Calculated properties

LaZn2 (Imma) by PET-OMAD-S (machine-learned potential) (remark: doubtful: it relaxed to a cell whose proportions differ from the given one's by over 8%) → mean atomic volume 20.2 Å^3/atom [lab value: volume 23.00 Å³/atom (diffraction)]
Ga4AsN3 (Cm) by DFT (LDA) → mean atomic volume 13.7 Å^3/atom
Pb2Sc2Se5 (P-3m1) by DFT (LDA) → mean atomic volume 24.8 Å^3/atom
Er2Ni2Tl (P4/mbm) by DFT-PBE → mean atomic volume 19.7 Å^3/atom
LiPdGa2 (Fm-3m), at 10 GPa by DFT-PBEsol → mean atomic volume 13.0 Å^3/atom [lab value: LiPdGa2 (Fm-3m) at ambient pressure: volume 13.87 Å³/atom (diffraction)]
In2GaAs2P5 (R3m) by GFN1-xTB (tight binding) → mean atomic volume 22.5 Å^3/atom
MgZn2O3 (Imm2), at 5 GPa by DFT-PBE → mean atomic volume 11.9 Å^3/atom
BaMnF4 (Cmc21), no spin by DFT-PBE → mean atomic volume 14.8 Å^3/atom [lab value: BaMnF4 (Cmc21): volume 15.93 Å³/atom (255 K, diffraction)]
L11 PtCu (R-3m), +1% uniaxial strain along [0001] by DFT-PBE → mean atomic volume 14.1 Å^3/atom
Li4CuNiO4 (Aea2) by PBE+U → mean atomic volume 10.0 Å^3/atom
NbAl (P4/mmm) by PET-OMat-S (machine-learned potential) → mean atomic volume 17.0 Å^3/atom
Sb4P3Cl3 (Cm) by MACE-MPA-0 (machine-learned potential) → mean atomic volume 32.0 Å^3/atom
CdZnSSe (P3m1) by MACE-MPA-0+D3(BJ) (machine-learned potential) → mean atomic volume 23.8 Å^3/atom
HfTi3Si2Ge2 (Pm), at 4.5 GPa by DFT (LDA) → mean atomic volume 14.9 Å^3/atom
Sn (Pm-3m) by PW91 → mean atomic volume 29.4 Å^3/atom [lab value: Sn (I41/amd): volume 27.06 Å³/atom (298 K, diffraction)]
B1 RbCl by LAK → mean atomic volume 35.2 Å^3/atom [lab value: volume 35.60 Å³/atom (diffraction)]
monoclinic Cd3TeO6, +1% biaxial strain in the (001) plane by PET-MAD-S 1.6 (machine-learned potential) → mean atomic volume 12.6 Å^3/atom
MgSnN2 (P3m1), +1.6% biaxial strain in the (11-20) plane by DFT-PBE → mean atomic volume 14.8 Å^3/atom
w-BN (P63mc), +3% biaxial strain in the (0001) plane by PBE+D3(BJ) → mean atomic volume 6.2 Å^3/atom [lab value: unstrained BN (F-43m): volume 5.91 Å³/atom (diffraction)]
LuMn4Cu3O12 (Im-3) by PBE+U → mean atomic volume 10.1 Å^3/atom
ordered Ga0.75Al0.25As (Cm) by GFN1-xTB (tight binding) → mean atomic volume 23.4 Å^3/atom
CaMgCl4 (P4/mmm) by DFT-PBEsol → mean atomic volume 22.5 Å^3/atom
Al3In2As3Sb2 (Cm) by PET-OMAD-S (machine-learned potential) → mean atomic volume 27.4 Å^3/atom
Zr3Ti2O10 (I4/mmm) by DFT-PBE → mean atomic volume 10.5 Å^3/atom